DFT results

## ZnCdMg₄Se₆ in P2/m, #10
DFT-PBEsol results
volume: 20.3 Å³/atom

## HgRuMo in I4mm, #107
OFR2 results
formation energy: 0.27 eV/atom

## Lu₄Sr₃O₉ in R3, #146
mBEEF results
formation energy: -3.49 eV/atom

## In₂SiS in R-3m, #166
DFT-r2SCAN results
volume: 21.8 Å³/atom

## MoWZr₂ in P4mm, #99
DFT-PBEsol results
formation energy: 0.02 eV/atom

## CuRuMo₂ in Cmmm, #65
DFT (LDA) results
volume: 13.6 Å³/atom

## HfIr2Si2 in I4/mmm
MACE-MPA-0 (machine-learned potential) results
lowest optical phonon at the zone centre (negative if imaginary): 20.47 cm⁻¹

## zinc silicon nitride in R3m, #160
r2SCAN+D3(BJ) results
formation energy: -0.72 eV/atom

## MgCdSeS in Pmm2, -1.5% biaxial strain in the (001) plane
r2SCAN+D4 results
energy relative to the unstrained cell: 4.279 meV/atom
mean in-plane stress, positive in tension: -2.300 GPa

## indium(III) bromide in C2/m, #12
HSE06+D3 results
volume: 32.7 Å³/atom
lab value: volume = 30.33 Å³/atom (diffraction)

## SnTa in I4/mmm, #139
rev-vdW-DF2 results
density of states within about 0.2 eV of the Fermi level: 0.741 states/eV per atom
mean Fermi velocity: 4.243 10⁵ m/s

## AlCuMg in Imma, #74, at p = 20 GPa
EAM (force field) results
lowest optical phonon at the zone centre (negative if imaginary): 91.49 cm⁻¹

## NiRh₃Mg₄ in R-3m, #166
optB88-vdW results
formation energy: -0.46 eV/atom

## BaTe in P63/mmc
DFT-HSE06 results
calculated smallest direct gap: 2.379 eV

## InZn₂Mg₃ in P4/mmm, #123
OFR2 results
calculated band gap: 0.00 eV

## CdNiRhSc in F-43m, #216
PET-OMat-S (machine-learned potential) results
volume: 16.1 Å³/atom